First-principles data

formula; space group; system; theory; remark; result; experiment
TaWMo₄Al₂ (112̄0); #166; 11.1 Å film; PBEsol; -; E_vac − E_F 4.66 eV; -
half-Heusler TiPtGe; F-43m; Na substituting for Ti, 1 in 8; HSE06; doubtful: it includes the strain energy of another functional's geometry; energy of substitution 3.94 eV; -
Au₂Ag₃ (001); #12; 9.1 Å film; PET-OMAD-S (machine-learned potential); -; surface energy γ 1.26 J m-2; -
SrAg₂S₂ (0001); #164; 6.9 Å film; HISS+SOC; -; ionization potential 5.20 eV; -
WNi3; I4/mmm; -; HISS+SOC; -; "DOS within ~0.2 eV of E_F 0.452 states/eV per atom; average Fermi velocity 4.178 10⁵ m/s"; -
Hf5AlSn2; C2/c; neutral Sn vacancy, 32-atom cell; HISS; -; DOS within ~0.4 eV of E_F 0.632 states/eV per atom; -
MgY₂Sc (110); #123; 5.0 Å film; HSE06; doubtful; E_vac − E_F 2.96 eV; -
AuBe5-type UPt₅; -; -; PBEsol; -; unit cell dimension a 7.388 angstrom; a = 7.421 Å (AuBe5 type)
WV₃Se₈; #8; -; MACE-MPA-0 (machine-learned potential); doubtful: it includes the strain energy of another functional's geometry; heat of formation -0.65 eV per atom; -
Sc₂Fe₃Ir; #166; cobalt incorporated on the iron sublattice, 1 in 12; PBEsol; -; energy of substitution -0.09 eV; -
MnRh₄AuGa₂; #123; mercury incorporated on the gallium sublattice (next to 4 Au and 8 Rh), 1 in 8; r²SCAN; -; "DOS within ~0.4 eV of E_F 0.761 states/eV per atom; spin polarisation near the Fermi level 26.18 %; cell spin magnetic moment 12.47 Bohr magnetons; largest local magnetic moment (spin contribution) 3.501 Bohr magnetons"; -
Ga₅Al₂As₇; #44; neutral vacant gallium site (site 1 of 3), 28-atom cell, from the pure elements; r²SCAN+rVV10; -; E_f 3.80 eV; -
Cd3Hg2S2Te3; R3m; -; Stillinger-Weber (force field); -; V/N 30.0 Å³/atom; -
ordered Mg₂Hf₀.₅Zr₀.₅Pb; #123; -; LAK; -; DOS within ~0.4 eV of E_F 0.430 states/eV per atom; -
La₄IrZn₃; #69; -; PBEsol; -; DOS within ~0.4 eV of E_F 0.764 states/eV per atom; -
ordered AlP₀.₅As₀.₅ (112̄0); #187; 9.1 Å film; LDA; doubtful: it includes the strain energy of another functional's geometry; surface energy γ 0.41 J m-2; -
MgAgSe₂O₆; #12; bismuth incorporated on the selenium sublattice, 1 in 6; r²SCAN; doubtful: the average over energy may be far from the value at the Fermi level itself, and can even change the other way; DOS within ~0.4 eV of E_F 0.263 states/eV per atom; -
Au₃Cu₂Ge (110); #123; 6.6 Å film; r²SCAN; -; "average nearest-neighbor distance 2.651 angstrom; extent of the slab's atomic coordinates along the surface normal 4.891 angstrom; shortest interatomic distance 2.579 angstrom"; -
PdCu6; R-3m; neutral Pd vacancy, 28-atom cell; PBEsol; -; DOS within ~0.4 eV of E_F 0.312 states/eV per atom; -
YCo₄Ga₈; #139; -; r²SCAN; -; DOS within ~0.4 eV of E_F 0.662 states/eV per atom; -
Hg₂SiS₄; #121; -; HSE06; -; heat of formation -0.44 eV per atom; -
Zr₂Ta₂WC₅; #12; neutral interstitial hydrogen atom, 30-atom cell, from the pure elements; r²SCAN; -; E_f 1.86 eV; -
Nb3V2N5; P-6m2; O substituting for N (next to 3 Nb and 3 V), 1 in 20; PBEsol; -; energy of substitution -1.30 eV; -
Y2SnN; P63/mmc; -; PET-OMat-S (machine-learned potential); -; "elastic tensor component C44 55.35 GPa; Hill-averaged Poisson ratio 0.234; polycrystalline longitudinal elastic wave velocity v_l 5.220 km s⁻¹; shear sound speed (polycrystalline) 3.077 km s⁻¹; Θ_D (elastic) 368.7 K"; -
H₃OBr; -; neutral vacant oxygen site in a sheet, 35-atom cell, from the pure elements; r²SCAN; -; E_f 4.66 eV; -
KAs; #19; neutral vacant potassium site (9-fold site), 32-atom cell, K-rich; AM05; doubtful: it includes the strain energy of another functional's geometry; E_f 1.60 eV; -
MoVSe₂Te₂; #156; tantalum incorporated on the vanadium sublattice, 1 in 4; r²SCAN+rVV10; -; "unit cell dimension a 3.464 angstrom; c-axis lattice parameter 13.55 angstrom; average distance from the dopant site to its 6 nearest neighbors 2.658 angstrom; volume change per atom 1.350 %"; -
tetragonal YC₂; -; fluorine incorporated on the carbon sublattice, 1 in 16; r²SCAN; -; "unit cell dimension a 3.712 angstrom; c-axis lattice parameter 6.184 angstrom; average distance from the dopant site to its nearest neighbor 2.232 angstrom; volume change per atom 1.939 %"; -
Ga₂Al₄P₃As₃; #25; -; r²SCANh; -; "computed largest energy gap near the Fermi level 2.103 eV; computed occupied-unoccupied gap 2.103 eV"; -
Y₂ZnMnO₆; #12; -; HSE06; -; "unit cell dimension a 9.325 angstrom; cell length b 5.312 angstrom; c-axis lattice parameter 5.349 angstrom"; -
Nb₂NiGe₂ (100); #12; 17.1 Å film; PBEsol; -; computed electronic band gap 0.00 eV; -
AgInSe₂ (112̄0); #166; 7.9 Å film; HSE06; -; computed smallest direct gap 3.160 eV; bulk AgInSe2 (I-42d): band gap = 1.2 eV (powder, optical band gap)